Computed values

- ordered Ge<sub>0.25</sub>Si<sub>0.75</sub> (P2/m), (001) surface, 6.8 Å thick hydrogen-passivated film: HSE06@PBE calculated energy band gap 1.72 eV
- 6R-tantalum disulfide (R3m), nanosheet, N = 3 layers: PBEsol calculated energy band gap 0.00 eV
- tetradymite-type Sb<sub>2</sub>SeTe<sub>2</sub> (R-3m), nanosheet, 1 layer thick: HSE06 calculated energy band gap 0.99 eV [experiment: bulk Sb2SeTe2 (R-3m): band gap 0.34 eV (296 K, optical transmission)]
- W<sub>2</sub>MoO<sub>9</sub> (Cmmm): PBEsol calculated energy band gap 0.24 eV